Calculated properties

- O6Pb2SnTi (space group P4/mmm): r2SCAN computed minimum direct band gap 2.883 eV
- diindium trisulfide, isolated sheet: TPSS computed minimum direct band gap 2.038 eV
- AlB2N4Sc (space group Pm), -3% uniaxial strain along [001]: GW (G0W0@PBE) computed minimum direct band gap 3.527 eV
- CsScSeTe (space group Pmm2): HSEsol computed minimum direct band gap 2.358 eV
- Cd2Nb2O7 (space group Fd-3m), on the lattice of Cd2Re2O7: WC computed minimum direct band gap 2.447 eV
- GeMgO4Zn (space group Imma), +2% uniaxial strain along [100]: PBEsol computed minimum direct band gap 1.867 eV
- F2FeO2Sb (space group C2/c), at 6 GPa: HSE03 computed minimum direct band gap 2.122 eV, maximum local spin moment 4.264 Bohr magnetons
- ordered Ge0.75Si0.25 (space group P3m1), -2.25% biaxial strain in the (0001) plane, other dimensions held: B3PW91 computed minimum direct band gap 1.417 eV
- carbon (space group Fd-3m), +0.5% biaxial strain in the (111) plane: PBEsol computed minimum direct band gap 5.473 eV; vs experiment: unstrained C (diamond, Fd-3m): smallest direct gap = 7.3 eV (298 K)
- ordered Cs0.75Rb1.25O (space group Cm), Cm order with 58% unlike pairs: HSE06+D3(BJ) computed minimum direct band gap 1.479 eV
- ordered Cd0.25Zn0.75Te (space group P-43m): LDA computed minimum direct band gap 0.878 eV
- scheelite-type PbWO4 (space group I41/a): MS2 computed minimum direct band gap 3.390 eV; vs experiment: optical gap = 3.8 eV (Urbach fit of room-temperature absorption edge)
- GeN3O2Y3 (space group Fmm2), +0.75% biaxial strain in the (001) plane: HSE06@PBE computed minimum direct band gap 3.761 eV
- Ba2TiSnO6 (space group Amm2), +0.8% uniaxial strain along [100]: HSE06 computed minimum direct band gap 4.122 eV
- CdZnSe2 (space group R3m), +1.5% biaxial strain in the (0001) plane: HSE06@PBE computed minimum direct band gap 1.574 eV; vs experiment: unstrained CdZnSe2 (alloy, F-43m): band gap = 2.1 eV (experimental value quoted from Adachi's 2009 compilation)
- ReO3-type aluminium trifluoride, +2% biaxial strain in the (001) plane, other dimensions held: GW (G0W0@PBE) computed minimum direct band gap 12.97 eV; vs experiment: unstrained AlF3 (R-3c): band gap = 11.0 eV (approximate value)
- ordered Sn0.25Si0.25Ge0.5 (space group Pmm2): HSE06 (remark: doubtful: the gap is so narrow that the bands may be crossed or inverted) computed minimum direct band gap 0.483 eV
- HfO4Sn (space group Cmmm): GW (G0W0@PBE) computed minimum direct band gap 4.178 eV
- ordered Ti0.5Zr0.5O2 (space group Cmmm), at 5 GPa: GW (G0W0@PBE) computed minimum direct band gap 3.838 eV; vs experiment: Ti0.5Zr0.5O2 (alloy, Pbcn) at ambient pressure: band gap = 3.65 eV (diffuse reflectance at room temperature)
- TiZr2S6, sheet, +1.2% uniaxial strain in its plane, at right angles to a shortest lattice vector: HSE03 computed minimum direct band gap 1.313 eV
- strontium difluoride (space group Pmc21): HSE06@PBE computed minimum direct band gap 8.439 eV
- minrecordite C2CaO6Zn: B3LYP computed minimum direct band gap 7.288 eV
- Cd3SeTe2 (space group P3m1), at 4.5 GPa: PBEsol computed minimum direct band gap 0.383 eV
- RbCa4AsO3 (space group P-6m2), +0.8% uniaxial strain along [0001]: HSE06@PBE computed minimum direct band gap 2.411 eV